DFT results

Compound  Symmetry  Case  Functional  Remark  Result  expt.
Pt5Cu7  Cmmm  -  EAM (force field)  -  bulk modulus K 172 GPa  -
Bi2MnAlO6  P4/mmm, No. 123  -  PBEsol+SOC  -  theoretical band gap E_g 0.00 eV  -
C2H6Cl2SO  P21  at 4 GPa  PBEsol+D3  -  cell volume per atom 9.9 A^3/atom  -
GeBi2Sb2S7  P-3m1, No. 164  -  LDA  without LO-TO splitting  highest Γ-point phonon frequency 281 cm^-1  -
V3NbW2Ag2  Pmm2, No. 25  P = 3 GPa  HSE12  -  theoretical band gap E_g 0.00 eV  -
NpSn3  Pm-3m, No. 221  -  r²SCAN  -  theoretical band gap E_g 0.00 eV  band gap 0 eV (a metal, no gap)
rhombohedral S  -  under biaxial strain of -0.75% in the (11-20) plane  HSE06+D3  doubtful: two programs disagree under rev-vdW-DF2  c-axis length 4.498 angstrom  unstrained S (rhombohedral, S6 rings, R-3): a = 10.818, c = 4.28 Å (298 K, X-ray diffraction)
Ta4Au  Fmmm, No. 69  under biaxial strain of -0.8% in the (001) plane  EAM (force field)  doubtful: it relaxed to a cell whose proportions differ from the given one's by over 8%  cell volume per atom 18.0 A^3/atom  -
Hg2MgZnSe4  Ama2  -  TPSSh  doubtful: it includes the strain energy of another functional's geometry  energy per atom referenced to the I-4 atomic arrangement 1.820 meV per atom  -
KAgO2  Pmmm, No. 47  -3% biaxial strain parallel to (001), zero out-of-plane strain  PBEsol  -  effective mass of electrons 0.67 m_e  -
Cd3Zn2SSe4  R3m, No. 160  -  MACE-MPA-0 (machine-learned potential)  -  wavenumber of the lowest-lying optical phonon at the Brillouin zone centre (negative if imaginary) 24.78 cm^-1  -
tetragonal WB  -  +4.5% [100] uniaxial strain  r²SCAN  -  c-axis length 16.69 angstrom; density 15.30 g/cm^3; avg. NN distance r_NN 2.122 angstrom; shortest W nearest-neighbour distance 2.322 angstrom; longest W bond length in the first coordination shell 2.449 angstrom; mean strain normal to the load axis -1.249 %  unstrained WB (tetragonal, I41/amd): density 15.5 g/cm³; unstrained WB (α, MoB type, I41/amd): a = 3.115, c = 16.93 Å
MnPtP  P4/nmm, No. 129  -  WC  -  cell volume per atom 13.7 A^3/atom  -
Mg7NiO8  P4/mmm, No. 123  -  OFR2  -  highest spin moment of any atom 1.617 μ_B  -
ScYAsSb  R3m, No. 160  -  HSE06  -  cell volume per atom 24.8 A^3/atom  -
V2GaSi  P6_3/mmc, No. 194  -  PET-OMAD-S (machine-learned potential)  -  bulk modulus K 129 GPa  -
Hf2Co3NiSi4  P-4m2, No. 115  -  PET-OMat-S (machine-learned potential)  -  cell volume per atom 13.4 A^3/atom  -
AuSn  Immm, No. 71  -  HSE06  -  density of electronic states g(E) within roughly 0.4 eV on either side of the Fermi level 0.404 states/eV per atom  -
ZrIrSi  P-62m, No. 189  -  r²SCAN+SOC  -  cell volume per atom 15.9 A^3/atom  -
MnZn  P4/mmm, No. 123  parallel (FM) spin order  WC  -  density of electronic states g(E) within roughly 0.4 eV on either side of the Fermi level 0.767 states/eV per atom; spin polarization near the Fermi level -32.22 %; highest spin moment of any atom 2.769 μ_B  Mn0.50Zn0.50 (alloy, β1, CsCl type, Pm-3m): ordered moment 3.4 μB (for Mn, canted, total Mn moment, neutron diffraction)
ZrPtIn  P-62m  -  AM05  doubtful: it includes the strain energy of another functional's geometry  ΔE_f -0.79 eV atom⁻¹  -
HfZr3N4  C2/m  +1.5% uniaxial strain along [100]  r²SCAN  -  lattice parameter a 10.88 angstrom; b lattice parameter 3.212 angstrom; c-axis length 5.581 angstrom; density 8.787 g/cm^3; avg. NN distance r_NN 2.261 angstrom; shortest N nearest-neighbour distance 2.235 angstrom  -
Rb2ZnH4  I4/mmm, No. 139  -  DD-RSH-CAM  -  theoretical minimum direct band gap 4.308 eV  -
CaCu2O3  Pmmn  +1% biaxial strain in the (001) plane, other dimensions held  LDA  -  density of electronic states g(E) within roughly 0.4 eV on either side of the Fermi level 0.287 states/eV per atom  -
ZnIn2S2TeSe  P1  -  r²SCAN  -  directionally averaged hole effective mass (harmonic mean) 0.337 m_e; median of the energy distribution of optical transitions 5.227 eV  -
LiTlGeF6  F-43m, No. 216  -  PBEsol  -  isotropic Poisson ratio (VRH) 0.396  -
InAl5P2As4  P3m1  at 1 GPa  DD-RSH-CAM  -  theoretical minimum direct band gap 1.970 eV  -
Ba3MgTa2O9  P-3m1, No. 164  -  r²SCANh  -  theoretical minimum direct band gap 4.901 eV  -
CuBiS2  R-3m  -  SevenNet-0 (machine-learned potential)  -  ΔE_f -0.16 eV atom⁻¹  CuBiS2 (Pnma): formation enthalpy -138.2 kJ/mol (298 K, EMF)
Na2Pt4SeS5  Cm, No. 8  -  PBEsol  -  cell volume per atom 20.7 A^3/atom  -
MnFe2PdNi2  Pmmm, No. 47  P = 3 GPa  r²SCAN  -  total magnetic moment per atom 0.00 μB per atom  -
LuBiC3N6  R3, No. 146  -  PBEsol  -  cell volume per atom 16.3 A^3/atom  -